Within r2SCAN+rVV10, BaHgS2 (space group Pmc2_1) is found to have an ε(0) of 14.6.

CuBe4As3 (space group Ibca) was studied in DFT-r2SCAN, where its ε(0) equals 18.2.

Within r2SCAN+rVV10, sulvanite Cu3NbTe4 (space group P-43m) is found to have an ε(0) of 9.8.

NaAlTe2 (space group I4/mcm) was studied in r2SCAN+rVV10, where its ε(0) equals 14.3.

KSc(SO4)2 (space group C2/m) was studied in DFT-r2SCAN, where its ε(0) equals 7.4.

Na2ZnGeS4 (space group Pc) was studied in DFT-r2SCAN, where its ε(0) equals 7.5.

Sr(N3)Cl (space group P2_1/m) was studied in r2SCAN+rVV10, where its ε(0) equals 7.6.

PbBeGeO4 (space group I-4) was studied in DFT-PBEsol, where its ε(0) equals 26.7.

CsPbClF2 (space group I4mm) was studied in r2SCAN+rVV10, where its ε(0) equals 14.6.

LiB6C (space group Amm2) was studied in DFT-r2SCAN, where its ε(0) equals 8.4.

Within DFT-r2SCAN, RbTaO3 (rubidium tantalate) (space group R3m) is found to have an ε(0) of 55.6. Experiment gives RbTaO3 (Pm-3m) a static permittivity of 1500 (300 K, LCR meter).

Within DFT-r2SCAN, LiLu2O2N (space group P-3m1) is found to have an ε(0) of 43.4.